Simulation summary

rhombohedral Hf2Nb2VC5 in R-3m, molybdenum-for-niobium substitution, 1/8 substitution by DFT-r2SCAN (remark: doubtful: the cells may differ in a second way, such as a distortion that only some of them made, so their differences needn't come from the stated change) => DOS within ~0.4 eV of E_F 0.296 states/eV per atom
Hf2ZrTiO8 in P-42m, neutral Zr interstitial, 24-atom cell by DFT-HSE06 => calculated widest band gap in the vicinity of the Fermi level 2.996 eV, calculated energy of the lowest unoccupied state relative to the highest occupied state 1.831 eV
MgHfPtPd in F-43m, (110) surface, 9.1 Å film by DFT-HSE06 => calculated VBM–CBM gap 0.00 eV
monoclinic BaAgSbSe3(010) in P21/m, 6.3 Å thick film by HLE17 => valence band maximum below the vacuum level 5.62 eV
β-AgAlO2, selenium-for-silver substitution, 1/8 substitution by DFT-r2SCAN => cell spin magnetic moment 1 Bohr magnetons, largest on-site spin moment 0.364 Bohr magnetons
tetragonal CrAg3S4 in I-42m, neutral sulfur monovacancy, 32-site supercell by DFT-PBEsol => DOS within ~0.4 eV of E_F 0.349 states/eV per atom, degree of spin polarisation around E_F 76.17 %, cell spin magnetic moment 4 Bohr magnetons, largest on-site spin moment 1.198 Bohr magnetons
gamma-H4NBr in P4/nmm, sheet, 1 layer by mBEEF => directionally averaged hole effective mass (harmonic mean) 6.652 m_e
trigonal CaMn2Sb2(11-20) in P-3m1, 4.2 Å thick film by DFT (LDA) (remark: not the ground state) => magnetic moment per atom 1.50 μB/atom
rhombohedral CdCN2 in R-3m, iron-for-cadmium substitution, 1/13 substitution by r²SCAN+rVV10 => cell spin magnetic moment 4 Bohr magnetons, largest on-site spin moment 3.557 Bohr magnetons
TaS2 in R-3m by DFT (LDA) => DOS within ~0.4 eV of E_F 0.457 states/eV per atom
orthorhombic LaPdAgAl2 in Cmme, lead-for-aluminum substitution (5-fold site), 1/12 substitution by r²SCAN+SOC (remark: doubtful: it includes the strain energy of another functional's geometry) => energy of substitution 0.55 eV
triclinic SrAg2BiF8 in P-1 by DFT-r2SCAN => DOS within ~0.4 eV of E_F 0.486 states/eV per atom
orthorhombic BaClBr in Pnma, neutral barium monovacancy, 24-atom supercell, referenced to the pure elements by r²SCAN+D4 => E_form 8.88 eV
tetragonal SrCr2As2 in I4/mmm by OFR2 (remark: not the ground state) => DOS within ~0.4 eV of E_F 0.683 states/eV per atom, degree of spin polarisation around E_F -6.08 %, largest on-site spin moment 2.392 Bohr magnetons; vs experiment: ordered moment = 1.9 μB (polycrystal, for Cr, 12 K, neutron powder diffraction)
monoclinic MgBe2Se3 in Cc by AM05 (remark: doubtful: it includes the strain energy of another functional's geometry) => heat of formation -0.86 eV per atom
Ga2AlAsSb2 in C222 by DFT-r2SCAN => heat of formation -0.31 eV per atom
Ti3Nb2 in I4/mmm, (001) surface, 14.5 Å film by rev-vdW-DF2 => electron work function 3.60 eV
tetragonal RhPt2 in I4/mmm, neutral interstitial hydrogen atom, 27-site supercell by DFT-r2SCAN => maximum atomic displacement in the host lattice 0.048 Å
ScI3 in R-3, sheet, 2 layers by HISS => electron affinity (EA) 3.56 eV
monoclinic Hf2S3 in C2/m by DFT-r2SCAN => cell length a 6.212 Å, cell parameter along the b axis 10.74 Å, c 6.277 Å, mass density 7.611 g/cm^3, average nearest-neighbor distance 2.513 Å, lattice angle β of the conventional cell 109.2 °
orthorhombic RuSbP in Pmn21 by DFT-PBEsol => cell length a 3.029 Å, cell parameter along the b axis 5.545 Å, c 6.262 Å, mass density 8.014 g/cm^3, average nearest-neighbor distance 2.422 Å, minimum atomic pair distance r_min 2.344 Å
orthorhombic Zr2Zn3Ga3 in Pmmm, neutral gallium monovacancy (next to 2 Ga, 6 Zn and 4 Zr), 32-site supercell by DFT-r2SCAN => mean radial shift ⟨Δr⟩ of the defect's first neighbours (negative if inward) -0.032 Å, maximum atomic displacement in the host lattice 0.103 Å
V5Ga3 in I-4m2 by DFT-PBEsol => DOS within ~0.4 eV of E_F 0.763 states/eV per atom
monoclinic Ti5VC2N4 in Cm, hafnium-for-titanium substitution (site 4 of 5), 1/15 substitution by mBEEF => DOS within ~0.4 eV of E_F 0.365 states/eV per atom
Ti2TaAl3 in Cmmm, (010) surface, 5.9 Å film by DFT-PBEsol => DOS within ~0.2 eV of E_F 0.933 states/eV per atom
monoclinic Cr4Fe(100) in C2/m, 11.5 Å thick film by DFT-r2SCAN (remark: doubtful) => surface formation energy 3.40 J/m²
scheelite-type BaWO4 in I41/a, calcium-for-barium substitution, 1/4 substitution by DFT-HSE06 => energy of substitution 0.70 eV
TaSi3C4 in Amm2, Sc substituting for Ta, 1 in 4 by DFT-r2SCAN => DOS within ~0.4 eV of E_F 0.198 states/eV per atom
Ba2FeNbO6 in Fm-3m by DFT-r2SCAN (remark: not the ground state; doubtful) => directionally averaged hole effective mass (harmonic mean) 0.699 m_e
tetragonal CaAg2Ga2(100) in P4/nmm, 8.6 Å thick film by DFT-HSE06 (remark: doubtful) => DOS within ~0.2 eV of E_F 0.423 states/eV per atom
monoclinic GaAlAsSb(010) in Cm, 8.0 Å thick film by DFT-PBEsol => surface formation energy 0.56 J/m²
tetragonal Zr2Zn3(100) in P4/mbm, 12.9 Å thick film by r²SCAN+D3(BJ)-ATM => DOS within ~0.2 eV of E_F 0.511 states/eV per atom